Computed values

- GaNiCa (space group No. 129): PBEsol average volume per atom 19.4 Å³/atom
- Co2Mn3Te (space group No. 63): r²SCAN average volume per atom 15.1 Å³/atom
- LaSc3HfGeN3 (space group Cmcm): r²SCAN average volume per atom 16.4 Å³/atom
- GaCuCl4 (space group No. 218): HSE06 average volume per atom 35.0 Å³/atom [measured: GaCuCl4 (P-42c): volume = 24.90 Å³/atom (288 K, diffraction)]
- Be3AsN (space group No. 161): r²SCAN average volume per atom 9.5 Å³/atom
- ZrMg2O4 (space group No. 91): r²SCAN average volume per atom 11.8 Å³/atom
- Cu3KS2 (space group No. 164): r²SCAN average volume per atom 23.3 Å³/atom [measured: Cu3KS2 (C2/m): volume = 18.23 Å³/atom (diffraction)]
- lead titanate (space group No. 148): r²SCAN+U+rVV10 average volume per atom 15.3 Å³/atom [measured: PbTiO3 (P4mm): volume = 12.67 Å³/atom (158 K, diffraction)]
- SrCaMg4N4 (space group C2/m): HSE06 average volume per atom 13.7 Å³/atom
- VBa3Se5 (space group No. 165): r²SCAN+rVV10 average volume per atom 27.6 Å³/atom
- W2Y3SbO12 (space group No. 7): r²SCAN average volume per atom 12.7 Å³/atom
- Ce3C2N (space group No. 164): r²SCAN average volume per atom 17.1 Å³/atom
- CuCsTe (space group No. 148): r²SCAN average volume per atom 37.7 Å³/atom
- Ag3SiO4 (space group No. 161): HSE06 average volume per atom 13.3 Å³/atom
- In2Sc8Ba2Si2O3 (space group No. 139): r²SCAN average volume per atom 20.3 Å³/atom
- In3N2 (space group No. 156): r²SCAN+rVV10 average volume per atom 17.7 Å³/atom
- Cd3O2S (space group No. 9), no spin: r²SCAN average volume per atom 18.8 Å³/atom
- OsTi11O24 (space group No. 21): r²SCAN+U average volume per atom 11.6 Å³/atom
- CrMo7S14 (space group R3): r²SCAN+rVV10 average volume per atom 17.9 Å³/atom
- Zn3Be12Cu8Zr2Sc4 (space group No. 12): r²SCAN average volume per atom 12.4 Å³/atom
- ThPd6LaS8 (space group No. 200): r²SCAN average volume per atom 19.3 Å³/atom
- YSb5O14 (space group No. 4): r²SCAN average volume per atom 12.0 Å³/atom
- BiCa2SbO6 (space group No. 14): r²SCAN average volume per atom 13.6 Å³/atom
- Cs2La2Ti3O10 (space group I4/mmm): r²SCAN+U average volume per atom 14.6 Å³/atom